PdPt2Co3O6 in C2/m, #12, at 4 GPa | GGA-PBEsol | volume: 9.9 Å³ per atom
Ru3Co2Al5 in P2/m, #10, +1% uniaxial strain along [100] | GGA-PBE | volume: 12.9 Å³ per atom
B3V3N8 in P-6, #174 | PET-MAD-S 1.6 (machine-learned potential) | volume: 9.6 Å³ per atom
SrMgO2 in Pnma, #62 | GGA-PBE | volume: 14.2 Å³ per atom
Ag2PbGeO4 in P-3m1, at 6 GPa | SevenNet-l3i5 (machine-learned potential) | volume: 14.6 Å³ per atom
LaZn2 in Imma, #74 | PET-OMAD-S (machine-learned potential) (remark: doubtful: it relaxed to a cell whose proportions differ from the given one's by over 8%) | volume: 20.2 Å³ per atom [measured: volume = 23.00 Å³/atom (diffraction)]
CaSnF6 in R-3, #148 | MACE-MPA-0 (machine-learned potential) (remark: doubtful) | volume: 19.6 Å³ per atom
ZnSnO2 in P4/nmm, #129 | rev-vdW-DF2 | volume: 15.1 Å³ per atom
lead sulfate in Pmn2_1, #31 | GGA-PBEsol | volume: 14.9 Å³ per atom
gamma-Y2Si2O7 in P21/c, -2.25% biaxial strain in the (001) plane | GGA-PBEsol | volume: 12.5 Å³ per atom [measured: unstrained Y2Si2O7 (C2/m): volume = 12.91 Å³/atom (100 K, diffraction)]
cubic scandium nitride | GGA-PBE | volume: 11.4 Å³ per atom [measured: volume = 10.94 Å³/atom (diffraction)]
TlGaTi2S6 in Pmm2, #25, +0.8% biaxial strain in the (001) plane | LDA | volume: 21.8 Å³ per atom